r²SCAN+rVV10 run on monoclinic CdMg2Te3 (Cc, No. 9) finished: mean atomic volume = 33.8 Å³ per atom
r²SCAN+rVV10 run on hexagonal scandium oxysulfide (Sc2O2S) (P63/mmc, No. 194) finished: mean atomic volume = 13.4 Å³ per atom; vs experimental value: volume 13.43 Å³/atom (diffraction)
DFT-HSE06 run on orthorhombic ZrCuRbTe3 (Cmcm, No. 63) finished: calculated min. direct gap = 0.24 eV
DFT-r2SCAN run on Sr2BiO4 (Pbam) finished: bulk elastic modulus = 99 GPa